Computed values

r2SCAN meta-GGA run on zinc-blende AlP (F-43m, #216) finished: density ρ = 2.341 g/cc, mean nearest-neighbour distance = 2.372 Å, unit-cell edge length a = 5.479 Å, average P-site bond length (4 nearest neighbors) = 2.372 Å; vs experiment: density = 2.4 g/cm³ (cubic, 300 K), a = 5.463 Å (298 K)
r2SCAN meta-GGA run on Ag3Cd (C2/m, #12) finished: density ρ = 10.05 g/cc, mean nearest-neighbour distance = 2.915 Å, unit-cell edge length a = 9.746 Å, unit-cell parameter b = 2.991 Å, length of lattice vector c = 5.039 Å, conventional unit cell angle β = 101.2 deg
DFT (PBEsol) run on RuFeCoGa (P4/nmm) finished: density ρ = 9.800 g/cc, mean nearest-neighbour distance = 2.480 Å
DFT (PBEsol) run on LiO3Ta (P4/mbm, #127) finished: density ρ = 6.924 g/cc, mean nearest-neighbour distance = 2.051 Å, unit-cell edge length a = 5.373 Å, length of lattice vector c = 3.919 Å, smallest separation between any tantalum atom and another atom = 1.959 Å; vs experiment: LiO3Ta (3m, R3c): density = 7.45 g/cm³ (single crystal)
r2SCAN meta-GGA run on Pd4RuZn5 (P4/mmm, #123) finished: density ρ = 10.23 g/cc, mean nearest-neighbour distance = 2.607 Å, unit-cell edge length a = 3.047 Å, length of lattice vector c = 14.92 Å, average Ru-site bond length (8 nearest neighbors) = 2.594 Å
HSE06 hybrid DFT run on delafossite CuO2Sc (R-3m, #166) finished: density ρ = 4.563 g/cc, mean nearest-neighbour distance = 1.903 Å, unit-cell edge length a = 3.223 Å, length of lattice vector c = 17.05 Å, average Cu-site bond length (2 nearest neighbors) = 1.832 Å; vs experiment: a = 3.216, c = 17.089 Å (diffraction)
DFT (PBEsol) run on Co3FeMnNi3 (Cmmm, #65) finished: density ρ = 9.101 g/cc, mean nearest-neighbour distance = 2.452 Å, unit-cell edge length a = 6.955 Å, unit-cell parameter b = 7.010 Å, length of lattice vector c = 6.941 Å
r²SCAN+D3(BJ) run on PtTeSe (P-3m1) finished: density ρ = 9.804 g/cc, mean nearest-neighbour distance = 2.607 Å, unit-cell edge length a = 3.899 Å, length of lattice vector c = 20.67 Å, average Pt-site bond length (6 nearest neighbors) = 2.611 Å
r2SCAN meta-GGA run on Ir2Pd3RuSi3 (Ima2, #46) finished: density ρ = 11.65 g/cc, mean nearest-neighbour distance = 2.406 Å, unit-cell edge length a = 7.451 Å, unit-cell parameter b = 10.79 Å, length of lattice vector c = 6.302 Å
r2SCAN meta-GGA run on CdS2Sn4Te3 (I4/mmm, #139) finished: density ρ = 5.945 g/cc, mean nearest-neighbour distance = 2.902 Å, unit-cell edge length a = 4.286 Å, length of lattice vector c = 31.45 Å, average Cd-site bond length (6 nearest neighbors) = 3.094 Å
r²SCAN+D3(BJ) run on Zr3S2Se2Te2 (P3m1) finished: density ρ = 5.267 g/cc, mean nearest-neighbour distance = 2.679 Å, unit-cell edge length a = 3.804 Å, mean radius of the first coordination shell around the zirconium site = 2.681 Å
HSE06 hybrid DFT run on N6Sb4Se (Pnnm, #58) finished: density ρ = 4.548 g/cc, mean nearest-neighbour distance = 1.991 Å, unit-cell edge length a = 6.877 Å, unit-cell parameter b = 8.499 Å, length of lattice vector c = 8.122 Å, average Se-site bond length (2 nearest neighbors) = 2.508 Å
DFT (PBEsol) run on F6GeTe (R-3, #148) finished: density ρ = 3.313 g/cc, mean nearest-neighbour distance = 2.100 Å, unit-cell edge length a = 6.061 Å, length of lattice vector c = 14.85 Å, average Te-site bond length (6 nearest neighbors) = 2.086 Å
r2SCAN meta-GGA run on Al5MoRh4 (P4/mmm) finished: density ρ = 7.853 g/cc, mean nearest-neighbour distance = 2.587 Å, unit-cell edge length a = 2.966 Å, length of lattice vector c = 15.44 Å, mean radius of the first coordination shell around the aluminum site = 2.759 Å
r²SCAN+D3(BJ) run on ordered BiSbSe1.5Te1.5 (R-3m, #166), ordered, space group R-3m, 20% unlike pairs finished: density ρ = 6.912 g/cc, mean nearest-neighbour distance = 2.961 Å, unit-cell edge length a = 4.211 Å, length of lattice vector c = 120.3 Å
r²SCAN+D3(BJ) run on InSc3Te6 (R3m, #160) finished: density ρ = 5.539 g/cc, mean nearest-neighbour distance = 2.879 Å, unit-cell edge length a = 4.156 Å, length of lattice vector c = 61.04 Å, average Sc-site bond length (6 nearest neighbors) = 2.946 Å